Simulation summary

PET-MAD-S 1.6+D3(BJ) (machine-learned potential) gives trigonal Ga4Te3Se in No. 164 (P-3m1 order with 0% unlike pairs) an enthalpy of formation of -0.48 eV per atom.
MACE-MPA-0 (machine-learned potential) predicts that tetragonal TiNb2CN2 in No. 107 has an enthalpy of formation of -1.10 eV per atom.
GGA-PBE predicts that rhombohedral Zr5C2N3 in No. 166 has an enthalpy of formation of -1.45 eV per atom.
r²SCAN predicts that rutile NbO2 in P42/mnm has an enthalpy of formation of -2.74 eV per atom. As measured, NbO2 (P42/mnm) has a formation enthalpy of -797 kJ/mol (rutile type).
DFT-LDA predicts that Ga5P2As2Sb in I-4m2 has an enthalpy of formation of -0.28 eV per atom.
MACE-MPA-0+D3(BJ) (machine-learned potential) predicts that Ga2SeS in P-3m1 has an enthalpy of formation of -0.66 eV per atom.
PBE+D3(BJ) gives InAlO3 in R-3c (remark: doubtful: it includes the strain energy of another functional's geometry) an enthalpy of formation of -2.30 eV per atom.
MS2 predicts that an isolated sheet of SnGeTe2 (remark: doubtful: it includes the strain energy of another functional's geometry) has an enthalpy of formation of -0.07 eV per atom.
PET-OMat-S (machine-learned potential) predicts that orthorhombic HfCrN2 in No. 44 has an enthalpy of formation of -1.00 eV per atom.
GGA-PBEsol gives NbTaW2 in P4/mmm an enthalpy of formation of -0.07 eV per atom.
MACE-MPA-0 (machine-learned potential) gives trigonal Ge7Sn in No. 156 an enthalpy of formation of 0.03 eV per atom.
LAK gives rhombohedral Ni3TeO6 (nickel orthotellurate) in No. 146 (remark: doubtful: it includes the strain energy of another functional's geometry) an enthalpy of formation of -1.39 eV per atom. When it is measured, the formation enthalpy is -1265 kJ/mol (powder, 298 K, transpiration vapour pressure).
WC predicts that PdCo3 in Pm-3m (remark: doubtful: it includes the strain energy of another functional's geometry) has an enthalpy of formation of 0.07 eV per atom.
AM05 gives hexagonal WMoNi6 in No. 187 (remark: doubtful: it includes the strain energy of another functional's geometry) an enthalpy of formation of -0.04 eV per atom.
DFT-LDA predicts that 2H-copper aluminum oxide (remark: doubtful: it includes the strain energy of another functional's geometry) has an enthalpy of formation of -2.34 eV per atom.
PET-OMAD-S (machine-learned potential) gives hexagonal Zn2AsI in No. 187 an enthalpy of formation of -0.14 eV per atom.
DFT-LDA gives orthorhombic Co2PtNi in No. 47 an enthalpy of formation of -0.01 eV per atom.
PET-OMat-S+D3(BJ) (machine-learned potential) predicts that tetragonal GaAl6As7 in No. 119 has an enthalpy of formation of -0.39 eV per atom.
DFT-LDA gives orthorhombic Sn2GeSiO8 in No. 35 (remark: doubtful: it includes the strain energy of another functional's geometry) an enthalpy of formation of -2.22 eV per atom.
PET-OMAD-S (machine-learned potential) predicts that HfCu in R-3m has an enthalpy of formation of 0.15 eV per atom.
MACE-MPA-0 (machine-learned potential) gives tetragonal LaYAl2O6 in No. 121 an enthalpy of formation of -3.44 eV per atom.
PW91 gives tetragonal Ba2SnPbO6 in No. 123 (remark: doubtful: it includes the strain energy of another functional's geometry) an enthalpy of formation of -1.94 eV per atom.
GGA-PBEsol gives orthorhombic Pb2SbTaO6 in No. 38 an enthalpy of formation of -1.69 eV per atom.
WC predicts that Ta2Nb3N5 in Amm2 (remark: doubtful: it includes the strain energy of another functional's geometry) has an enthalpy of formation of -1.33 eV per atom.